rhombohedral Zn₃Ni₃Li₄ (R-3m) was studied in r2SCAN, where its volume equals 12.2 Å³/atom. Within PBEsol, trigonal Sn₂TiHf₃B₄ (P3m1) is found to have a volume of 13.9 Å³/atom. Within r²SCAN+rVV10, hexagonal Tl₂Sr (P6₃/mmc) is found to have a volume of 30.6 Å³/atom. Experiment gives it a volume of 30.53 Å³/atom (diffraction). tetragonal ordered Mg₀.₅Hg₀.₅Pt (P4/mmm) was studied in r2SCAN, where its volume equals 16.4 Å³/atom.